{"compound": "Y2ZnIn", "space_group": "Fm-3m", "system": "+1.5% biaxial strain in the (110) plane", "method": "PBEsol", "remark": "without LO-TO splitting", "maximum zone-center phonon frequency (no LO-TO splitting) [cm^-1]": 155}
{"compound": "CoBi2O6", "space_group": "P-31m", "system": "+2.4% uniaxial strain along [0001], other dimensions held", "method": "r2SCAN", "remark": "without LO-TO splitting", "maximum zone-center phonon frequency (no LO-TO splitting) [cm^-1]": 506}
{"compound": "LuInW2O8", "space_group": "P-3m1, trigonal", "method": "PBEsol", "remark": "without LO-TO splitting", "maximum zone-center phonon frequency (no LO-TO splitting) [cm^-1]": 986}
{"compound": "Li3PSe4 (lithium tetraselenophosphate)", "space_group": "Pmn21, orthorhombic", "method": "r2SCAN", "remark": "without LO-TO splitting", "maximum zone-center phonon frequency (no LO-TO splitting) [cm^-1]": 448}
{"compound": "CsClF6", "space_group": "R-3", "method": "vdW-DF3-opt1", "remark": "without LO-TO splitting", "maximum zone-center phonon frequency (no LO-TO splitting) [cm^-1]": 577}
{"compound": "Rh4IrAl5", "space_group": "P4/mmm, tetragonal", "method": "PET-OMat-S (machine-learned potential)", "remark": "without LO-TO splitting", "maximum zone-center phonon frequency (no LO-TO splitting) [cm^-1]": 400}
{"compound": "SnGe6C", "space_group": "P3m1, trigonal", "system": "uniaxial [0001] strain of +2.25%, laterally clamped", "method": "PBEsol", "remark": "without LO-TO splitting", "maximum zone-center phonon frequency (no LO-TO splitting) [cm^-1]": 562}
{"compound": "Mo5CuAl2", "space_group": "P-4m2, tetragonal", "method": "PBEsol", "remark": "without LO-TO splitting", "maximum zone-center phonon frequency (no LO-TO splitting) [cm^-1]": 362}
{"compound": "TaCo2B2", "space_group": "I4/mmm", "system": "-2.25% biaxial strain in the (110) plane, other dimensions held", "method": "HSE06", "remark": "without LO-TO splitting", "maximum zone-center phonon frequency (no LO-TO splitting) [cm^-1]": 738}
{"compound": "HfTaIn4", "space_group": "P4/mmm, tetragonal", "method": "MACE-MPA-0 (machine-learned potential)", "remark": "without LO-TO splitting", "maximum zone-center phonon frequency (no LO-TO splitting) [cm^-1]": 170}
{"compound": "Be4Se3O", "space_group": "P-43m, cubic", "method": "PBEsol", "remark": "without LO-TO splitting", "maximum zone-center phonon frequency (no LO-TO splitting) [cm^-1]": 645}
{"compound": "V2AlC MAX phase", "space_group": "P63/mmc", "method": "MACE-MPA-0 (machine-learned potential)", "remark": "without LO-TO splitting", "maximum zone-center phonon frequency (no LO-TO splitting) [cm^-1]": 532}
{"compound": "Ti5Mo", "space_group": "Cmmm, orthorhombic", "method": "PET-OMat-S (machine-learned potential)", "remark": "without LO-TO splitting", "maximum zone-center phonon frequency (no LO-TO splitting) [cm^-1]": 240}
{"compound": "Zr3Nb2MoN6", "space_group": "P3m1, trigonal", "method": "MACE-MPA-0 (machine-learned potential)", "remark": "without LO-TO splitting", "maximum zone-center phonon frequency (no LO-TO splitting) [cm^-1]": 595}
{"compound": "CuH2N", "space_group": "P-421m, tetragonal", "method": "LDA", "remark": "doubtful: it relaxed to a cell whose proportions differ from the given one's by over 8%; without LO-TO splitting", "maximum zone-center phonon frequency (no LO-TO splitting) [cm^-1]": 3052}
{"compound": "Ta5Ni", "space_group": "C2/m", "method": "HSE06", "remark": "without LO-TO splitting", "maximum zone-center phonon frequency (no LO-TO splitting) [cm^-1]": 188}
{"compound": "3R-molybdenum disulphide", "space_group": "R3m, rhombohedral", "system": "[1-100]–[0001] shear strain: +2.4%", "method": "rVV10", "remark": "without LO-TO splitting", "maximum zone-center phonon frequency (no LO-TO splitting) [cm^-1]": 441, "measured": "unstrained MoS2 (P63/mmc): highest zone-centre phonon 470 cm⁻¹ (300 K, infrared reflectivity)"}
{"compound": "ScMgPd6", "space_group": "P4/mmm", "method": "PET-MAD-S 1.6 (machine-learned potential)", "remark": "without LO-TO splitting", "maximum zone-center phonon frequency (no LO-TO splitting) [cm^-1]": 252}
{"compound": "Nb2CuCS2", "space_group": "P3m1, trigonal", "method": "PET-OMat-S (machine-learned potential)", "remark": "without LO-TO splitting", "maximum zone-center phonon frequency (no LO-TO splitting) [cm^-1]": 594}
{"compound": "KZnP", "space_group": "P63/mmc, hexagonal", "method": "MACE-MPA-0 (machine-learned potential)", "remark": "without LO-TO splitting", "maximum zone-center phonon frequency (no LO-TO splitting) [cm^-1]": 280}
{"compound": "BaB2SiTe6", "space_group": "P1, triclinic", "system": "cell parameters taken from BaB2SiSe6", "method": "PBEsol", "remark": "without LO-TO splitting", "maximum zone-center phonon frequency (no LO-TO splitting) [cm^-1]": 641}
{"compound": "Ti2Rh2AsP", "space_group": "P-4m2, tetragonal", "method": "optB88-vdW", "remark": "without LO-TO splitting", "maximum zone-center phonon frequency (no LO-TO splitting) [cm^-1]": 311}
{"compound": "MgC2 (magnesium acetylide)", "space_group": "P42/mnm, tetragonal", "system": "+1.6% isotropic strain within the (110) plane", "method": "PBEsol", "remark": "without LO-TO splitting", "maximum zone-center phonon frequency (no LO-TO splitting) [cm^-1]": 1954}
{"compound": "Zn4SSe3", "space_group": "P3m1", "system": "-1% biaxial strain in the (0001) plane", "method": "r2SCAN", "remark": "without LO-TO splitting", "maximum zone-center phonon frequency (no LO-TO splitting) [cm^-1]": 319}
{"compound": "MgPt5As", "space_group": "P4/mmm, tetragonal", "method": "HSE06", "remark": "without LO-TO splitting", "maximum zone-center phonon frequency (no LO-TO splitting) [cm^-1]": 269}
{"compound": "Hf2AlC", "space_group": "R-3m", "system": "on the lattice of Hf2GaC", "method": "PET-OMat-S (machine-learned potential)", "remark": "without LO-TO splitting", "maximum zone-center phonon frequency (no LO-TO splitting) [cm^-1]": 593}
{"compound": "PtCoO2", "space_group": "R-3m", "system": "+3% biaxial strain in the (10-10) plane", "method": "HISS", "remark": "without LO-TO splitting", "maximum zone-center phonon frequency (no LO-TO splitting) [cm^-1]": 741, "measured": "unstrained PtCoO2 (delafossite, R-3m): highest zone-centre phonon 728 cm⁻¹ (A1g, highest of Raman-active modes only, Raman scattering)"}
{"compound": "W2MoS3Se3", "space_group": "Cm, monoclinic", "method": "PET-OMAD-S+D3(BJ) (machine-learned potential)", "remark": "without LO-TO splitting", "maximum zone-center phonon frequency (no LO-TO splitting) [cm^-1]": 432}
{"compound": "Al2GaB2P5", "space_group": "Cm, monoclinic", "system": "ε_[010] = +3%, uniaxial", "method": "PET-OMAD-S (machine-learned potential)", "remark": "without LO-TO splitting", "maximum zone-center phonon frequency (no LO-TO splitting) [cm^-1]": 685}
{"compound": "In5GaP5As", "space_group": "P3m1, trigonal", "method": "GFN1-xTB (tight binding)", "remark": "without LO-TO splitting", "maximum zone-center phonon frequency (no LO-TO splitting) [cm^-1]": 362}
{"compound": "La4N2Te3", "space_group": "C2/c, monoclinic", "method": "PBEsol", "remark": "without LO-TO splitting", "maximum zone-center phonon frequency (no LO-TO splitting) [cm^-1]": 494}
{"compound": "Sn2PbSi5", "space_group": "P-42m, tetragonal", "system": "ε_[001] = -1.5%, uniaxial", "method": "PBEsol", "remark": "without LO-TO splitting", "maximum zone-center phonon frequency (no LO-TO splitting) [cm^-1]": 423}